Calculated properties

formula  symmetry  case  theory  remark  result  expt.
Ir2AsP3  P21  (100) surface  r²SCAN+rVV10  -  ionization potential 5.44 eV  -
BaHgMg3Te5  P213, cubic  -  r²SCAN+rVV10  -  density 5.01 g/cm³; cohesive energy 3.11 eV/atom  -
Al2La2O9SrTi  P3c1, trigonal  -  DFT (r2SCAN)  -  calculated band gap 3.54 eV  -
CoNaNi2O6(001) surface  P2/m, monoclinic  without spin polarization  r²SCAN+U+rVV10  -  surface energy 0.27 J/m2  -
Ca2O5Pd3  Cmmm, orthorhombic  -  hybrid DFT (HSE06)  -  calculated band gap 1.02 eV  -
C3Nb4  C2/c, monoclinic  -  r²SCAN+rVV10  -  bulk modulus 245 GPa  -
Ca2IrO4  P-62m  -  DFT (r2SCAN)  -  volume 12.0 Å³/atom  volume = 11.70 Å³/atom (diffraction)
O5Sc2Ti  Cmcm, orthorhombic  -  hybrid DFT (HSE06)  -  formation energy -3.54 eV/atom  -
Cl3Os  P63/mcm, hexagonal  -  r²SCAN+D3  -  volume 22.7 Å³/atom  -
Ni16Si7Tm6  Fm-3m, cubic  -  a learned potential, on a structure that the potential relaxed and DFT didn't  -  volume by a learned potential, on a structure that it relaxed and DFT didn't 13.51 Å³ per atom; formation energy by a learned potential, on a structure that it relaxed and DFT didn't -0.702 eV per atom; energy above rivals by a learned potential, on a structure that it relaxed and DFT didn't 0.0 meV per atom  -
CaLaGaO4  Pnma  (121) surface  DFT (r2SCAN)  may be polar  surface energy 1.32 J/m2  -
MgPd2Sn  I4/mmm, tetragonal  -  DFT (r2SCAN)  -  formation energy -0.66 eV/atom  -